Calculated properties

Calculations on Rb₂HfCl₂I₄ (C2/m) (uniaxial strain ε = +1% along [100]) with HSEsol (remark: without LO-TO splitting) yield a highest phonon wavenumber at q = 0 (without LO–TO splitting) of 297 cm^-1.
With DFT-HSE06, we obtain for zincblende gallium antimonide (-1.2% biaxial strain parallel to (111)) a computed direct gap Eg,dir of 0.863 eV. Experimentally, unstrained GaSb (zinc blende, F-43m) has a band gap of 0.72 eV (300 K, optical absorption).
Calculations on Nb₂TiNi (P4mm) with MACE-MPA-0 (machine-learned potential) yield a minimum optical phonon frequency ω_min at the Γ point (imaginary modes negative) of 96.72 cm^-1.
Calculations on NaCuZnSnSe₄ (I4̄) with DFT-HSE06 yield a volume per atom of 26.1 Å3/atom.